First-principles data

* O$_{3}$SnZr (Pm$\bar{3}$m), at 5 GPa: DFT (PBEsol) shear modulus (Hill average) 82.52 GPa, Young's modulus (Hill average) 216.4 GPa, elastic constant C11 369.4 GPa, elastic constant C12 102.2 GPa, elastic constant C44 59.16 GPa
* NbO$_{6}$Sr$_{2}$Ti (I4/m): DFT (PBEsol) (remark: without LO-TO splitting) highest zone-center phonon 782 cm⁻¹
* face-centered cubic Ni: DFT-LDA elastic constant C12 208.3 GPa, elastic constant C44 159.0 GPa, largest spin moment on one atom 0.634 μB, Poisson's ratio (Hill average) 0.305, longitudinal speed of sound in a polycrystal 6.483 km/s, transverse speed of sound in a polycrystal 3.436 km/s; vs measured: C12 = 155 GPa (single crystal, mean of published measurements), C44 = 124 GPa (298 K), ordered moment = 0.62 μB (for Ni, neutron scattering), Poisson's ratio = 0.31 (fcc, 298 K), longitudinal speed of sound = 6040 m/s (298 K), transverse speed of sound = 2990 m/s (polycrystal, unmagnetized)
* O$_{6}$PbSr$_{2}$Zr (P4/mmm): DFT (PBEsol) volume 14.6 Å³ per atom
* B3AlP3As (P3m1): PET-MAD-S 1.6 (machine-learned potential) formation energy -0.24 eV per atom
* In2GaAlS6 (P-6m2): DFT (PBE) (remark: doubtful: the gap is so narrow that the bands may be crossed or inverted) calculated band gap 0.07 eV
* Ga2PAs (P3m1), +1.6% biaxial strain in the (0001) plane: GFN1-xTB (tight binding) energy relative to the unstrained cell 5.107 meV/atom, mean in-plane stress, positive in tension 2.142 GPa
* Al$_{2}$LuO$_{6}$Y (Fm$\bar{3}$m): DFT (PBEsol) volume 9.8 Å³ per atom
* S$_{3}$Se$_{2}$Zn$_{5}$ (R3m), at 2 GPa: DFT (PBEsol) static dielectric constant 9.2
* As$_{2}$Ga$_{3}$P (Cc), +0.75% equibiaxial strain in (010): r2SCAN meta-GGA electron effective mass 0.07 electron masses
* BiLi$_{3}$Te$_{3}$ (R3c): LAK volume 30.9 Å³ per atom
* Ge5C7 (P3m1): GFN1-xTB (tight binding) calculated band gap 0.00 eV